tetragonal BaTiO3 in P4mm, +1% uniaxial strain along [001]; GW (G0W0 from LDA); computed E<sub>gap</sub> 3.43 eV; vs measured: unstrained BaTiO3 (perovskite, P4mm): band gap 3.3 eV (approximate)
NbSe<sub>2</sub>F in #38, at p = 6 GPa; DFT (PBE); computed E<sub>gap</sub> 0.00 eV
Sr2NbTiO6 in P4/mmm, +6.75% shear strain between [110] and [001]; DFT-LDA; computed E<sub>gap</sub> 0.00 eV
Al<sub>5</sub>PAs<sub>4</sub> in #8; r2SCAN meta-GGA; computed E<sub>gap</sub> 1.80 eV
Sc3GaAl2N6 in Cm; DFT (PBEsol); computed E<sub>gap</sub> 2.79 eV
CrSi<sub>2</sub> in #181; B3LYP; computed E<sub>gap</sub> 1.63 eV; vs measured: band gap 0.36 eV (single crystal, indirect, optical)
Ba<sub>3</sub>Mg<sub>2</sub>Ta<sub>3</sub>Sb<sub>10</sub> in #38; MS2; computed E<sub>gap</sub> 0.00 eV
LaMn<sub>2</sub>Ge<sub>2</sub> in #139, (001) biaxial strain, ε = -1.5%; DFT (PBEsol); computed E<sub>gap</sub> 0.00 eV
rocksalt AgCl, (110) biaxial strain, ε = +1.5%; HSE06@PBE; computed E<sub>gap</sub> 2.27 eV; vs measured: unstrained AgCl (Fm-3m): band gap 3.2 eV (indirect)
Hf<sub>2</sub>N<sub>2</sub>O in #36; DFT (PBEsol); computed E<sub>gap</sub> 3.33 eV
HfAuGa in #187; revPBE; computed E<sub>gap</sub> 0.00 eV
NiAgCu<sub>2</sub> in #164; WC; computed E<sub>gap</sub> 0.00 eV
A-type Lu2O3 in P-3m1, -0.8% uniaxial strain along [0001]; DFT (PBE); computed E<sub>gap</sub> 4.11 eV; vs measured: unstrained Lu2O3 (Ia-3): band gap 5.5 eV (optical edge)
SnGe<sub>3</sub>Si<sub>12</sub> in #8; DFT (PBE); computed E<sub>gap</sub> 0.30 eV
CoZrP<sub>2</sub> in #129, uniaxial strain ε = +1% along [001]; revPBE; computed E<sub>gap</sub> 0.00 eV
KLiNb2O6 in R3, -2% biaxial strain in the (0001) plane; HSE06@PBE; computed E<sub>gap</sub> 6.03 eV
YAl<sub>3</sub>N<sub>4</sub> in #6; HSE06@PBE; computed E<sub>gap</sub> 3.48 eV
diamond (C); PBE0@PBE; computed E<sub>gap</sub> 5.92 eV; vs measured: band gap 5.47 eV (diamond II)
AuF in #139; revTPSS; computed E<sub>gap</sub> 0.00 eV
Ti<sub>3</sub>V<sub>2</sub>N<sub>5</sub> in #71; WC; computed E<sub>gap</sub> 0.00 eV
GaAl<sub>2</sub>Sb<sub>3</sub> in #119, uniaxially strained by +1% along [001], zero transverse strain; r2SCAN meta-GGA; computed E<sub>gap</sub> 1.07 eV
YAlO<sub>3</sub> in #155; DFT (PBE); computed E<sub>gap</sub> 4.14 eV
CuBr-IV in #129; PBE+D4; computed E<sub>gap</sub> 0.92 eV; vs measured: CuBr (zinc blende, F-43m): band gap 2.91 eV (300 K)
Ru<sub>5</sub>Ir in #155, uniaxial strain ε = -2% along [11-20]; vdW-DF-C09; computed E<sub>gap</sub> 0.00 eV